DFT results

Calculations on OsBr3 in P63/mcm with r2SCAN+D3 yield an average volume per atom of 27 Å^3/atom.

Calculations on MgCdSe2 in P-4m2 with HSE06 yield a computed bandgap energy of 2.5 eV.

Calculations on BaGdB3C3 in Cmce with r2SCAN yield a computed bandgap energy of 0.0 eV.

Calculations on RuOs3P8 in P2/m with an optimally tuned hybrid (PBE-based, with a spin-orbit correction) yield a computed smallest vertical gap minus fundamental gap at the optimally tuned hybrid level of 0.27 eV.

With r2SCAN, we obtain for ScWC2 in P63/mmc a ρ of 9.47 g/cm^3, an energy relative to competing phases of 6 meV/atom, a cohesive energy E_c of 7.29 eV/atom and a density of states at the Fermi energy of 0.39 per eV per atom.

Calculations on GdAg24Rh7F48 in P-1 with r2SCAN (remark: the magnetic order is undecided) yield a largest atom-resolved magnetic moment of 6.83 μB, a magnetization of 0.07 T and a magnetic energy difference ΔE = E_other − E_FM (lowest-energy other order) of 0.0 meV per magnetic atom.

Calculations on Cu2SnTe3 in Imm2 with r2SCAN+rVV10 yield a rigidity modulus of 23 GPa and a Young's modulus of elasticity of 61 GPa.

With r2SCAN, we obtain for Zn23Be2S24 in P1 a K_0 of 71 GPa.

Calculations on the (111) surface of Zn7Be24GeTe32 in Cm with r2SCAN yield an E_surf of 0.3 J/m².

With r2SCAN+rVV10, we obtain for Sc9Sn2N8 in P-3m1 a formation energy from the elements of -2.0 eV/atom.

With DD-r2SCANH with spin-orbit coupling, we obtain for RbKSi2 in P-42c a computed bandgap energy of 2.4 eV.

Calculations on La6Sc4Ga3Al2O21(BO3) in C2 with HSE06 yield a computed bandgap energy of 4.8 eV.

Calculations on Sr10As2Se7 in P-1 with r2SCAN yield a rigidity modulus of 25 GPa and a Young's modulus of elasticity of 62 GPa.

With r2SCAN, we obtain for V2SiO4 in Pmma a formation energy from the elements of -2.6 eV/atom.

With r2SCAN, we obtain for MgZr2Ta3C6 in P-3m1 an average volume per atom of 12 Å^3/atom.

With PBEsol, we obtain for Zr7RhInAl in P4/mmm an average volume per atom of 20 Å^3/atom.

With r2SCAN+rVV10, we obtain for the neutral point defect V_Er in Er2RhSi2B in Fddd (remark: 4f moments left out) a ΔM_tot per vacancy of 0.00 μB.

Calculations on the neutral point defect V_S in SrPb2S3 in Immm with r2SCAN+rVV10 yield a ΔM_tot per vacancy of 0.00 μB.

Calculations on KMn7Pt24 in Pm-3m with r2SCAN yield a rigidity modulus of 78 GPa and a Young's modulus of elasticity of 208 GPa.

Calculations on BeAl2GeAs4 in I-42m with r2SCAN yield a rigidity modulus of 50 GPa and a Young's modulus of elasticity of 123 GPa.

Calculations on ThCu in Cmcm with r2SCAN yield a computed bandgap energy of 0.0 eV.

With r2SCAN, we obtain for Li4HgTeO6 in C2 a net magnetization of 0.0 μB/atom.

With r2SCAN+rVV10, against HSE06's band edges, we obtain for Zn on Ga's site in defect chalcopyrite CdGa2S4 in I-4 a depth of the impurity acceptor level above the top of the valence band of 0.81 eV and a deepest defect level measured from the nearest band edge of 0.81 eV.

With r2SCAN+rVV10, we obtain for the neutral point defect V_Cd in Hg2Cd3TeS4 in I-4m2 (Cd-rich limit) an E_form of 2.8 eV.

Calculations on Te vacancy in NaLi2Al3Sb2Te2Br2 in P-4m2 with r2SCAN+rVV10, against HSE06's band edges yield a depth of the donor charge transition level from the CBM of 1.61 eV, an E_A − E_V of 1.42 eV and a deepest defect level measured from the nearest band edge of 0.74 eV.

With r2SCANh, we obtain for In15IrMo8O48 in Cmm2 a net magnetization of 0.0 μB/atom.

Calculations on Sn2TeI2 in Pnma with r2SCAN+rVV10 yield a net magnetization of 0.0 μB/atom.

Calculations on La3Sc2Al3O12 in Ia-3d with HSE06 yield a computed bandgap energy of 5.4 eV.

With r2SCAN+rVV10, we obtain for NiTiF8 in Pnma a net magnetization of 0.0 μB/atom.

Measurements on Fe2MnGe (hexagonal DO19, P63/mmc) find a saturation moment per atom of 1.255 μB (5 K, vibrating sample magnetometry). With r2SCAN, we obtain for Fe2MnGe in P21/m a largest atom-resolved magnetic moment of 3.31 μB, a magnetization of 1.95 T, a magnitude of the spin polarisation P at the Fermi energy of 24 % and a magnetic energy difference ΔE = E_other − E_FM (lowest-energy other order) of 42.1 meV per magnetic atom.

Calculations on MgSe in I4/m (NM calculation) with r2SCAN+rVV10 yield an average volume per atom of 21 Å^3/atom.

With HSE06, we obtain for Zn2PtO4 in Imma a computed direct gap E_g^dir of 2.76 eV, a computed E_g^SOC of 2.50 eV, a ρ of 8.27 g/cm^3 and an energy relative to competing phases of 12 meV/atom.